Calculated properties

At the r2SCAN+SOC level, orthorhombic ZrMoN (Pmn2_1, no. 31) shows a theoretical band-gap energy of 0.00 eV.

At the optB88-vdW level, monoclinic Sr2Ca2Cd2P2BiSb (Cm, no. 8) shows a directionally averaged hole effective mass (harmonic mean) of 0.244 mₑ.

According to MACE-MPA-0 (machine-learned potential), tetragonal TiHf (P4/mmm, no. 123) has a formation enthalpy of 0.12 eV atom⁻¹.

At the r2SCAN+rVV10 level, orthorhombic YLuInF7 (Amm2, no. 38) shows a cell volume per atom of 16.5 A^3/atom.

According to DFT-PBEsol, AcZn2PAsN3 (Cm) has a formation enthalpy of -0.61 eV atom⁻¹.

At the PBEsol+D3(BJ) level, rhombohedral HgGa4As4Se (R3m, no. 160) (remark: doubtful: it includes the strain energy of another functional's geometry) shows a formation enthalpy of -0.23 eV atom⁻¹.

At the PET-MAD-S 1.6 (machine-learned potential) level, monoclinic calcium wolframate (CaWO4) (P2/c, no. 13) (-1.6% isotropic strain within the (100) plane) shows a strain energy per atom of 4.030 meV atom⁻¹ and a mean biaxial stress (tension positive) of -3.205 GPa.

According to r2SCAN+rVV10, Ag2ZnGeSe4 (I-4) has a theoretical minimum direct band gap of 0.639 eV.

According to DFT-r2SCAN, orthorhombic Ti2MoSi6 (C222, no. 21) has an average DOS within approximately ±0.2 eV of the Fermi level of 0.272 states/eV per atom.

According to DFT-r2SCAN, Tl2KGaF6 (Fm-3m) has a cell volume per atom of 16.9 A^3/atom.

At the DFT-HSE06 level, trigonal Mg2HgZn5Te8 (P3m1, no. 156) shows a theoretical band-gap energy of 1.49 eV.

According to PET-OMat-S (machine-learned potential), tetragonal aluminium monoxycarbide (Al2CO) (I-42d, no. 122) (remark: without LO-TO splitting) has a highest optical phonon frequency at Γ of 786 cm^-1.

At the HISS level, monoclinic Al3Ga2Sb2As3 (Cm, no. 8) (+0.5% isotropic strain within the (001) plane) shows a theoretical minimum direct band gap of 1.918 eV, a strain energy per atom of 0.533 meV atom⁻¹ and a mean biaxial stress (tension positive) of 0.679 GPa.

According to PET-MAD-S 1.6 (machine-learned potential), monoclinic MgCdZnTe2Se (C2, no. 5) has a bulk elastic modulus of 43 GPa.

According to WC, hexagonal Sr2FeAuP2 (P-6m2, no. 187) (remark: not the ground state) has a formation enthalpy of -0.70 eV atom⁻¹.

According to DFT-r2SCAN, monoclinic HfZr3N4Se2 (Cm, no. 8) has a cell volume per atom of 15.3 A^3/atom.

According to optB88-vdW, tetragonal KGaTe2 (I4/mcm, no. 140) (remark: doubtful: it includes the strain energy of another functional's geometry) has a formation enthalpy of -0.73 eV atom⁻¹.

According to DFT-r2SCAN, rhombohedral K3AuSe2 (R-3c, no. 167) has a length of lattice vector a of 8.922 Å, a length of lattice vector c of 18.21 Å, a volumetric mass density of 3.747 g/cm³, an average distance from each atom to its closest neighbor of 2.873 Å and a mean Se NN distance of 2.434 Å. In the lab, it shows a = 8.903, c = 18.09 Å (diffraction).

At the r2SCAN+D3(BJ) level, zincblende magnesium selenide (-1.2% isotropic strain within the (111) plane) shows a strain energy per atom of 2.192 meV atom⁻¹ and a mean biaxial stress (tension positive) of -1.144 GPa.

According to DFT-PBEsol, CaGaN (P4/nmm) has an average DOS within approximately ±0.2 eV of the Fermi level of 0.145 states/eV per atom, a G_Hill of 53.65 GPa, a Hill Young's modulus EH of 132.8 GPa, an elastic stiffness c11 of 136.8 GPa, an elastic stiffness c12 of 57.33 GPa and an elastic stiffness c13 of 40.69 GPa.

According to SevenNet-l3i5 (machine-learned potential), monoclinic HfZr2O6 (Cm, no. 8) has a cell volume per atom of 14.1 A^3/atom.

According to DFT (LDA), rhombohedral InGaPAs (R3m, no. 160) (-4.5% isotropic strain within the (0001) plane) has a cell volume per atom of 22.0 A^3/atom.

At the r2SCAN+D4 level, rock-salt InAs (Fm-3m) shows a cell volume per atom of 22.7 A^3/atom. In the lab, InAs (F-43m) shows a volume of 27.79 Å³/atom (diffraction).

According to DFT-r2SCAN, monoclinic Y2B2O4SeS (Cm, no. 8) has a cell volume per atom of 18.9 A^3/atom.

According to DFT-HSE06, SnGe3Se3Te (Pm) (-2.4% biaxial strain in the (001) plane) has a theoretical minimum direct band gap of 0.773 eV.

According to r2SCAN+rVV10, rhombohedral AsAt3 (R-3, no. 148) (P = 1.5 GPa) has a cell volume per atom of 36.9 A^3/atom.

According to DFT-HSE06, Na3In3SeS5 (P31m) (at 2 GPa) has a lowest optical phonon frequency at Γ (imaginary shown as negative) of 84.88 cm^-1.

According to PBE0@PBE, trigonal Zn3S2Se (P3m1, no. 156) ((0001) biaxial strain, ε∥ = +3%, ε⊥ = 0) has a theoretical band-gap energy of 3.22 eV.

At the DFT-r2SCAN level, tetragonal PbHg3S4 (I-42m, no. 121) shows a directionally averaged hole effective mass (harmonic mean) of 1.145 mₑ.

According to DFT-r2SCAN, trigonal TiSi5C6 (P3m1, no. 156) (remark: doubtful: two programs disagree under PBEsol) has a κL,c(300 K) of 41.72 W m⁻¹ K⁻¹.

According to DFT-HSE06, cubic MoW3O8 (Pm-3m, no. 221) (remark: doubtful: the cell and its end members may not have kept one structure) has an enthalpy of mixing ΔH_mix from the Fm-3m end members MoO2 and WO2 of -345.1 meV atom⁻¹.

At the DFT (LDA) level, trigonal RbCdYCl6 (P312, no. 149) shows a theoretical band-gap energy of 3.84 eV.